triphylite (LFP), cutoff: 4.4, rate: 1, voltage: 2.89, barrier: 0.29; PyBaMM; discharge energy per unit cathode mass in the cell simulation: 484 Wh/kg; specific discharge capacity of the cathode in the simulated cell: 169 mAh/g; average discharge voltage V$_{avg}$ of the modeled cell: 2.87 V
RbK2Bi (space group Fm-3m); r²SCAN+rVV10; heat of formation: -0.5 eV/atom
GaLiSiO$_4$ (space group Imma, no. 74); DFT-r2SCAN; volume: 9 A^3/atom; vs observed: GaLiSiO4 (R3): volume = 11.64 Å³/atom (diffraction)
KNa2Bi (space group Fm-3m); an eight-band fit to HSE06 with spin-orbit coupling; effective Kane energy in the fit to HSE06's bands: 11.10 eV; mass of the lowest empty band at Γ in the fit to HSE06's bands: 0.009 m₀; heavy holes' mass along [100] in the fit to HSE06's bands: 0.55 m₀
tetragonal BaTiO3 (space group P4mm); DFT-r2SCAN; cubic lattice constant a$_0$ from the r²SCAN meta-GGA: 3.994 Å; wavenumber of the lowest-lying polar optical mode with the r2SCAN meta-GGA: -225 cm⁻¹, negative if imaginary; largest ferroelectric well depth ΔE in r2SCAN: 41.7 meV per formula unit; r2SCAN spontaneous polarization P$_s$ at the energy minimum: 46.4 μC/cm2; polar-mode effective charge (r2SCAN): 9.93 e
rhombohedral double perovskite lanthanum nickel manganite; DFT-r2SCAN; ρ$_{calc}$: 7.01 g/cm³; E$_{compound}$ − E$_{competing}$ phases: -45 meV/atom; cohesion energy: 6.12 eV/atom
zincite (zinc(II) oxide); DFT-r2SCAN; ρ$_{calc}$: 5.72 g/cm³; E$_{compound}$ − E$_{competing}$ phases: -971 meV/atom; cohesion energy: 3.79 eV/atom; vs observed: density = 5.68 g/cm³ (zincite, from specific gravity), cohesive energy = 3.76 eV per atom (wurtzite)
wurtzite zinc(II) selenide (space group P6$_3$mc, no. 186); DFT-r2SCAN; ρ$_{calc}$: 5.26 g/cm³; E$_{compound}$ − E$_{competing}$ phases: -523 meV/atom; cohesion energy: 2.85 eV/atom; vs observed: density = 5.26 g/cm³ (wurtzite, 300 K); ZnSe (F-43m): cohesive energy = 2.58 eV per atom (heats of formation)
β-gallium(III) oxide (space group C2/m, no. 12); HSE06's form; Hartree–Fock exchange fraction fulfilling the generalized Koopmans' theorem: 35.5 %; level of the hole's orbital when empty less that when filled, in HSE06: -0.98 eV